Benchmark for SrBe3O4 (P-62c)

Lattice constant a. Calculations give 4.627 Å with PBE. Measurements give 4.596 Å (diffraction).

Lattice constant c. Calculations give 8.996 Å with PBE. In the lab it is 8.93 Å (diffraction).

Volume. Calculations give 9.93 Å³/atom with HSEsol, 10.09 Å³/atom with r²SCAN+rVV10, 10.12 Å³/atom with HSE06, 10.15 Å³/atom with the RPA on the volume (on r²SCAN's orbitals), 10.63 Å³/atom with revPBE, 10.12 Å³/atom with PBEsol, 10.09 Å³/atom with r²SCANh, 10.4 Å³/atom with PBE, 10.16 Å³/atom with r²SCAN and 10.43 Å³/atom with MACE-MPA-0 (machine-learned potential). Measurements give 10.21 Å³/atom (diffraction).